Calculated properties

When Au3RbSe2 (P-3m1) is calculated with revPBE, the V/N is 33.1 Å3/atom. In the lab, it shows a volume of 28.17 Å³/atom (diffraction).

When In2Cu9Au (P3m1) is calculated with SevenNet-l3i5 (machine-learned potential), the V/N is 14.4 Å3/atom.

We ran r²SCAN on MoNb5C3N3 (P3m1) (+1.5% biaxial strain in (0001), no Poisson relaxation) and found that its mean NN distance is 2.206 Å, its shortest Nb–neighbor distance in the first coordination shell is 2.179 Å and its distance from Nb to its farthest first-shell neighbor is 2.335 Å.

We ran r²SCAN on a free-standing 2D crystal of CdBr2 and found that its theoretical lowest direct bandgap is 3.939 eV.